Simulation summary

tetragonal Ca$_{2}$TiSiO$_{6}$ (P4/mmm), P4/mmm order with 67% unlike pairs
functional: GGA-PBEsol
average volume per atom: 10 A^3/atom
expt.: Ca2TiSiO6 (Fm-3m): volume 10.17 Å³/atom (diffraction)

tetragonal Ni$_{3}$Zn$_{2}$Al (P4/mmm), -1.2% uniaxial strain along [110]
functional: PET-OMAD-S (machine-learned potential)
average volume per atom: 12 A^3/atom